| formula | method | length of lattice vector a [angstrom] | experimental value |
|---|---|---|---|
| half-Heusler NiTiSb | PBE | 5.952 | a = 5.872 Å (diffraction) |